γ-CaP2O6: calculated and measured properties

Volume. In the lab it is 13.07 Å³/atom (296 K, diffraction). Calculations give 13.11 Å³/atom with DFT-r2SCAN.